First-principles data

## ε-Cu3Sn (space group Cmcm, No. 63)
r2SCAN+rVV10 results
formation enthalpy: 0.01 eV/atom
observed: Cu3Sn (phase not stated): formation enthalpy = -8 kcal/mol, or -0.0867 eV/atom

## PrScO3 (space group Pnma)
B3LYP results
ε(0): 24.7
observed: PrScO3 (Pnma): static permittivity = 29 (film, along b, microwave microscopy)

## Ca2AlNbO6 (calcium aluminum niobium oxide) (space group P21/c, No. 14)
revPBE+D3 results
lattice parameter a: 5.360 Å
unit cell dimension b: 5.431 Å
cell parameter along the c axis: 9.303 Å
interaxial angle β: 125.06 °
observed: a = 5.374, b = 5.414 Å (X-ray powder diffraction, on the paper's own axes)

## pyrochlore La2Hf2O7 (space group Fd-3m, No. 227)
r2SCANh results
theoretical band gap: 5.75 eV
observed: La2Hf2O7 (Fd-3m): band gap = 5.6 eV (film, photoconductivity)

## EuIn2As2 (europium indium arsenide) (space group P63/mmc, No. 194)
r2SCAN+rVV10 results
net magnetization: 1.40 μB per atom
observed: saturation moment per atom = 1.4 μB (hexagonal, single crystal, in a saturating field, 5 K, SQUID magnetisation)

## InSb2Se4Br (space group C2/m)
r2SCANh results
lattice parameter a: 21.317 Å
unit cell dimension b: 4.009 Å
cell parameter along the c axis: 12.347 Å
interaxial angle β: 119.45 °
observed: a = 20.772, b = 4.002, c = 11.939 Å (293 K, X-ray diffraction, on the paper's own axes)

## RhAs3 (rhodium arsenide) (space group Im-3, No. 204)
r2SCANh results
formation enthalpy: -0.56 eV/atom

## calcite (CaCO3)
HSE06+D3 results
volume: 12.1 Å^3/atom
observed: volume = 12.27 Å³/atom (diffraction)

## Ba4B11O20F (space group Cmc21, No. 36)
HSE06+D3 results
formation enthalpy: -2.86 eV/atom

## Sn2P2Se6 (space group P21/c, No. 14)
vdW-DF3-opt2 results
formation enthalpy: -0.25 eV/atom

## Cs2AgVS4 (space group Fddd), on the r2SCAN+rVV10 structure
PBE0 results
theoretical band gap: 3.14 eV

## rutile MnF2
r2SCAN+U, at 300 K with vibrations results
volume: 13.3 Å^3/atom
observed: volume = 13.10 Å³/atom (diffraction)

## scheelite-type SrMoO4 (space group I41/a, No. 88)
r2SCAN+rVV10 results
highest Γ-point phonon frequency including LO-TO splitting: 920 cm^-1

## rock-salt SnTe (space group Fm-3m, No. 225)
PBEsol results
volume: 31.0 Å^3/atom
observed: volume = 31.55 Å³/atom (diffraction)

## GaCl3 (gallium chloride) (space group C2/m, No. 12)
BEEF-vdW results
formation enthalpy: -1.25 eV/atom
observed: formation enthalpy = -525 kJ/mol (298 K, thermochemical tables)

## Zn2SiO4 (space group R-3, No. 148)
optB86b-vdW results
lattice parameter a: 14.017 Å
cell parameter along the c axis: 9.345 Å
observed: a = 13.94, c = 9.309 Å (willemite, phenacite type)

## pyrochlore Nd2Zr2O7
BEEF-vdW results
volume: 14.3 Å^3/atom
observed: volume = 13.86 Å³/atom (diffraction)

## SrMgSnSe4 (strontium magnesium tin selenide) (space group Fdd2, No. 43)
HSE06 results
theoretical band gap: 2.87 eV
observed: SrMgSnSe4 (orthorhombic): band gap = 1.8 eV

## KIn(TeO3)2 (space group Pnma)
BEEF-vdW results
lattice parameter a: 13.682 Å
unit cell dimension b: 5.934 Å
cell parameter along the c axis: 8.691 Å
observed: a = 13.304, b = 5.834, c = 8.251 Å (298 K, diffraction, on the paper's own axes)

## DyVO4 (dysprosium vanadium oxide) (space group I41/amd, No. 141)
r2SCAN+D3 results
formation enthalpy: -3.32 eV/atom

## Sr2ZnSn2OS6 (space group P-421m), on the r2SCAN structure
G₀W₀@HSE06 results
theoretical band gap: 4.00 eV
observed: band gap = 3.52 eV

## CsBa2SnS4Cl (space group P21/c), on the r2SCAN+rVV10 structure
r2SCAN with spin-orbit coupling results
theoretical band gap: 3.13 eV
observed: CsBa2SnS4Cl (α, monoclinic): band gap = 2.6 eV

## B31 RhGe
vdW-DF2 results
volume: 17.5 Å^3/atom
observed: volume = 15.01 Å³/atom (diffraction)

## α-Zn3P2 (space group P42/nmc, No. 137), single point on the r2SCAN geometry
r2SCAN0 results
theoretical min. direct gap: 2.05 eV
observed: band gap = 1.5 eV (tetragonal, direct)

## rutile SnO2
PBE results
theoretical band gap: 0.68 eV
observed: band gap = 3.8 eV (rutile, powder, UV-vis-NIR diffuse reflectance)

## PrNi (space group Cmcm)
BLYP results
formation enthalpy: -0.41 eV/atom
observed: formation enthalpy = -56.2 kJ/mol (by direct synthesis calorimetry)

## Na3Sn2ClF6 (space group R-3c, No. 167), single point on the r2SCAN geometry
GLLB-SC results
theoretical min. direct gap: 5.70 eV

## Rb2Cu2TiS4 (rubidium copper titanium sulfide) (space group P42/mcm, No. 132)
MS2 results
formation enthalpy: -1.10 eV/atom

## scheelite-type CaMoO4
vdW-DF3-opt2 results
remark: without LO-TO splitting
ω_max(Γ): 866 cm^-1
observed: highest zone-centre phonon = 879 cm⁻¹ (spontaneous Raman)

## weissbergite (TlSbS2) (space group P-1, No. 2)
PBEsol results
volume: 25.8 Å^3/atom
observed: volume = 26.66 Å³/atom (diffraction)

## Cd12Ge17B8O58 (space group P-4, No. 81)
rVV10 results
lattice parameter a: 15.182 Å
cell parameter along the c axis: 4.776 Å
observed: a = 14.928, c = 4.697 Å (293 K, diffraction)

## xenotime TmPO4
optB86b-vdW results
remark: 4f levels left out
theoretical band gap: 6.09 eV